Calculations on Ta3V3Sb2 (Pmm2) with PET-OMat-S (machine-learned potential) yield an atomic volume of 17 Å³/atom.

Calculations on Zn2SeTe (R3m) (-3% biaxial strain in the (0001) plane) with PBE yield an atomic volume of 25 Å³/atom.

With PBEsol, we obtain for SiGe3 (P-4m2) (-1% biaxial strain in the (001) plane) an atomic volume of 22 Å³/atom.

With PET-MAD-S 1.6 (machine-learned potential), we obtain for TaWMo2 (P2/m) an atomic volume of 16 Å³/atom.

Calculations on TlLiNiF4 (I4mm) with PET-OMat-S (machine-learned potential) yield an atomic volume of 16 Å³/atom.

Calculations on HfZr2TiO8 (I-42m) (-2% (110) biaxial strain) with r²SCAN yield an atomic volume of 11 Å³/atom.

With PET-OMat-S (machine-learned potential), we obtain for PbSnSSe (Pmm2) an atomic volume of 28 Å³/atom.

Calculations on Cu2TlInSe4 (I-4) (uniaxially strained by +1.2% along [001]) with PET-OMAD-S (machine-learned potential) yield an atomic volume of 25 Å³/atom.

Calculations on Cu2FeTiSe4 (I-42m) with SevenNet-l3i5 (machine-learned potential) yield an atomic volume of 22 Å³/atom.

With PET-OMAD-S (machine-learned potential), we obtain for CsCl-type ZrRu an atomic volume of 17 Å³/atom. In the lab, it shows a volume of 17.16 Å³/atom (diffraction).

Calculations on 3R-MoSSe (R3m) with rev-vdW-DF2 yield an atomic volume of 19 Å³/atom.

Calculations on AlNi (R-3m) (+3% (0001) biaxial strain) with EAM (force field) yield an atomic volume of 13 Å³/atom. In experiments on unstrained AlNi (Pm-3m), the volume is 11.96 Å³/atom (diffraction).

With PBE, we obtain for Zn3Se2Te (Imm2) an atomic volume of 25 Å³/atom.

Calculations on Ga4P2AsSb (Pmm2) with SevenNet-0+D3(BJ) (machine-learned potential) yield an atomic volume of 22 Å³/atom.

Calculations on Ga6NP2As3 (P3m1) with PBEsol yield an atomic volume of 20 Å³/atom.

Calculations on Hf2ZrO6 (Immm) (at 6 GPa) with PBEsol yield an atomic volume of 10 Å³/atom.

Calculations on Sm4Co3Hg8Ga8 (P4/mmm) with PBE yield an atomic volume of 21 Å³/atom.

Calculations on cubic perovskite KNiF3 (+3% (001) biaxial strain) with r²SCAN yield an atomic volume of 13 Å³/atom.

With r²SCAN, we obtain for In3PSb2 (I4/mmm) (at 2 GPa) an atomic volume of 25 Å³/atom.

With PBE, we obtain for γ-TiCu (at 16 GPa) an atomic volume of 13 Å³/atom. Measurements on TiCu (P4/nmm) at ambient pressure find a volume of 14.22 Å³/atom (diffraction).

With PET-OMat-S (machine-learned potential), we obtain for NbSiP (P4/nmm) an atomic volume of 15 Å³/atom.

Calculations on Cd2Hg2S3Se (Pmm2) with LDA yield an atomic volume of 25 Å³/atom.

Calculations on NbVW2S4Se4 (P-6m2) with LDA (remark: doubtful) yield an atomic volume of 18 Å³/atom.

Calculations on CdHgSeTe (P3m1) with PET-OMAD-S (machine-learned potential) yield an atomic volume of 31 Å³/atom.